First-principles data

- La3Ga2Ge4, (001) film, about 8 Å thick (on the ordered crystal's own axes), with In for the outermost Ga: HSE06 density of states within about 0.2 eV of the Fermi energy 0.407 states/eV per atom
- SnGeSeTe (Cc), (010) surface, 4.2 Å film: HISS calculated VBM–CBM gap 1.41 eV
- cesium lithium lead selenide (CsLiPbSe2) (C2/m), (110) surface plane, film 8.6 angstroms in thickness: PBEsol+D3 calculated min. direct gap 2.021 eV
- RaMnSbF (P4/nmm), (100) surface plane, film 4.5 angstroms in thickness: HSE06 (remark: not the ground state) calculated VBM–CBM gap 0.00 eV
- YbPd2Si (Pnma): PBEsol calculated VBM–CBM gap 0.00 eV
- cubic magnesium peroxide, substitutional Ag on the Mg site (AgMg), 1-in-16 replacement: r2SCAN net μ_spin per cell 1 Bohr magnetons, maximum spin magnetic moment on a single atom 0.403 Bohr magnetons
- sodium aluminum lead oxide (NaAlPb2O6) (R3): WC calculated VBM–CBM gap 0.68 eV
- Ge2SSe (Pmc21), sheet, 3 layers: HSE06@PBE (remark: doubtful) VBM depth below vacuum 4.99 eV [experiment: Ge2SSe (alloy, Pnma): ionisation energy 5.6 eV (XPS)]
- K3Ta2NbO9 (Cmmm), neutral O vacancy (site 2 of 4), 30-atom cell: r²SCAN+rVV10 (remark: doubtful: the moment doesn't fit the electron count, so bands are partly filled on this k-mesh) net μ_spin per cell 1.333 Bohr magnetons, maximum spin magnetic moment on a single atom 0.157 Bohr magnetons
- Y2Cu2GeSn (P3m1), (11-20) surface plane, film 6.5 angstroms in thickness: r2SCAN density of states within about 0.2 eV of the Fermi energy 0.535 states/eV per atom
- ZnGa4GeN6 (Cm): GW (G0W0@HSE06) calculated largest Eg near the Fermi energy 2.995 eV, calculated E_gap (HOMO-LUMO) 2.995 eV
- scandium zirconium tin carbide (ScZrSnC) (P-6m2), neutral Zr antisite on the Sc site (ZrSc), 32-atom simulation cell: HSE06 density of states within about 0.4 eV of the Fermi energy 0.276 states/eV per atom